Computed values

[HSE06+BSE] CaO2 (calcium dioxide) (space group #63), under biaxial strain of +1.5% in the (001) plane: binding energy of the lowest direct exciton = 2.654 eV
[DFT (LDA)] InGa2P2As (space group #119), under an applied pressure of 3 GPa: volume = 21.5 Å³/atom
[r²SCAN+rVV10] Y2PtSi (space group Amm2): volume = 22.1 Å³/atom
[MS2] Ag2LiGaF6 (space group #225): mean electron mass = 0.45 m_e
[r²SCAN+D3(BJ)] SrSb2Sc2O7 (space group #155): volume = 18.1 Å³/atom
[DFT-PBEsol] InSbTe2 (space group Cm): lattice constant a = 7.429 Å, lattice constant b = 4.299 Å, lattice constant c = 8.311 Å, density = 6.456 g/cm³, mean distance to the nearest neighbour = 3.102 Å, mean distance from Sb to its 6 nearest neighbours = 3.074 Å
[DFT-PBEsol] TiNiCuAl (space group #216): bulk modulus = 165 GPa
[rVV10] monoclinic As2Se3 (space group P21/c), -3% uniaxial strain along [001]: lowest optical phonon at the zone centre (negative if imaginary) = 12.51 cm⁻¹
[DFT-PBEsol] VW2 (space group #12): volume = 14.7 Å³/atom
[BLYP] Na2In3Br4Cl (space group #12) (remark: doubtful): mean electron mass = 0.56 m_e
[DFT (LDA)] Ga3AlP2As2 (space group #42), +5.4% shear, axes [010] and [001]: energy relative to the unstrained cell = 11.59 meV/atom, shear stress = 3.247 GPa
[PET-OMat-S (machine-learned potential)] NiRh5 (space group #187): volume = 13.7 Å³/atom
[DFT-PBEsol] caesium silver bismuth chloride double perovskite (space group #225): calculated band gap = 1.59 eV; vs measured: band gap 2.77 eV (elpasolite (double perovskite), powder, indirect)
[vdW-DF2] Ca3AsBrCl2 (space group #123): volume = 29.6 Å³/atom
[hybrid DFT (HSE06)] Ti2Cd (space group #12): highest zone-centre vibration of the computed cell = 321.5 cm⁻¹
[DFT (r2SCAN)] Ba2LaTaO6 (space group #148) (remark: without LO-TO splitting): top optical phonon = 785 cm-1
[DFT (r2SCAN)] Ba4Au2AsP (space group #10): volume = 37.4 Å³/atom
[HISS] W2Nb2CN3 (space group #38): density of states within about 0.2 eV of the Fermi level = 0.197 states/eV per atom
[hybrid DFT (HSE06)] Ba5In (space group #123), +2.4% biaxial (100) strain at constant perpendicular cell length: density of states within about 0.2 eV of the Fermi level = 1.185 states/eV per atom, energy relative to the unstrained cell = 5.411 meV/atom, mean in-plane stress, positive in tension = 0.603 GPa
[WC] ScHfZnIn (space group #99): density of states within about 0.2 eV of the Fermi level = 0.755 states/eV per atom, mean Fermi velocity = 2.446 10⁵ m/s
[PET-OMAD-S (machine-learned potential)] HfSiC2 (space group #186): bulk modulus = 168 GPa
[hybrid DFT (HSE06)] wolframite-type nickel(II) molybdate, under biaxial strain of -1% in the (001) plane (remark: not the ground state): calculated band gap = 3.00 eV; vs measured: unstrained NiMoO4 (P2/c): band gap 1.7 eV (polycrystal, 295 K, optical reflectance edge)
[DFT (r2SCAN)] rocksalt calcium monotelluride (space group #225): longitudinal speed of sound in a polycrystal = 4.203 km/s, transverse speed of sound in a polycrystal = 2.488 km/s, elastic Debye temperature = 256.8 K
[DFT (r2SCAN)] HgGaAlTe4 (space group I-4): static permittivity = 12.9
[HSE06+D3(BJ)] Sn2TiTe6 (space group P-3m1): density of states within about 0.2 eV of the Fermi level = 0.262 states/eV per atom
[hybrid DFT (HSE06)] Li2Pb2S3 (space group #12): calculated smallest direct gap = 1.871 eV
[PBE0] MgHg3ZnTe5 (space group #160): calculated smallest direct gap = 1.102 eV
[r²SCAN+rVV10] ZnIn4P4Se (space group #160): calculated smallest direct gap = 0.997 eV
[DFT (r2SCAN)] MnIrCoGe (space group F-43m), at 12 GPa: volume = 12.4 Å³/atom
[DFT (r2SCAN)] BeMgZn2Te4 (space group #111): lowest optical phonon at the zone centre (negative if imaginary) = 57.69 cm⁻¹
[hybrid DFT (HSE06)] α-diplatinum silicide: energy of formation = -0.86 eV/atom; vs measured: formation enthalpy -190 kJ/mol (298.15 K, calorimetry)
[r²SCAN+rVV10] gamma-germanium(II) telluride, +3% biaxial (001) strain at constant perpendicular cell length (remark: without LO-TO splitting): top optical phonon = 169 cm-1; vs measured: unstrained GeTe (R3m): highest zone-centre phonon 123 cm⁻¹ (Raman)